Calculated properties

When the (010) surface plane of SnMgO<sub>2</sub> (space group P2<sub>1</sub>/m, #11) (7.0 Å thin film) is calculated with GGA-PBEsol, the ionization potential is 4.6 eV.
When a neutral H interstitial in BaSrCa8 (space group P4/m) (30-atom cell, from the pure elements) is calculated with GGA-PBEsol, the formation energy is -0.7 eV.
When the (010) surface plane of TaWMo<sub>3</sub> (space group Cm, #8) (6.7 Å thin film) is calculated with EAM (force field), the surface energy is 2.2 J/m².
We ran PBE+rVV10L on HfSn<sub>2</sub>S<sub>2</sub>Se<sub>4</sub> (space group Cm, #8) (remark: doubtful) and found that its hole mass (harmonic mean over directions) is 0.320 m_e.
Experiment gives Cu3TaS4 (P-43m) a band gap of 2.83 eV (powder, optical spectroscopy). We ran GGA-PBE on sulvanite-type Cu<sub>3</sub>TaS<sub>4</sub> and found that its theoretical widest gap near the Fermi level is 1.932 eV and its theoretical gap between filled and empty levels is 1.932 eV.
When the (100) surface plane of In<sub>2</sub>AlSb<sub>3</sub> (space group I-4m2, #119) (6.8 Å thin film) is calculated with rSCAN, the electron affinity is 4.6 eV.
When a sheet of WSTe (space group R3m, #160) (layer count 1) is calculated with optB88-vdW, the cleavage energy is 0.5 J/m².
When the (110) surface plane of HfCd (space group P4/nmm, #129) (4.3 Å thin film) is calculated with GGA-PBEsol, the work function is 3.8 eV.
We ran HSE06 on Li<sub>2</sub>Zn<sub>2</sub>PAs (space group R3m, #160) (+1.2% biaxial epitaxial strain on (0001), i.e. {111} referred to the cubic parent cell) and found that its theoretical widest gap near the Fermi level is 1.765 eV and its theoretical gap between filled and empty levels is 1.765 eV.
Experimentally, Li2Se (Fm-3m) has a = 6.001 Å (anti-fluorite, 298 K). We ran r²SCAN on antifluorite Li<sub>2</sub>Se and found that its lattice constant a is 5.970 Å.
When Sn<sub>2</sub>HfGeN<sub>4</sub> (space group Cm, #8) is calculated with GGA-PBE, the theoretical widest gap near the Fermi level is 1.353 eV and the theoretical gap between filled and empty levels is 1.353 eV.
When the (100) surface plane of PVO<sub>4</sub> (space group I-4, #82) (7.9 Å thin film) is calculated with WC, the largest spin moment on one atom is 1.925 μB.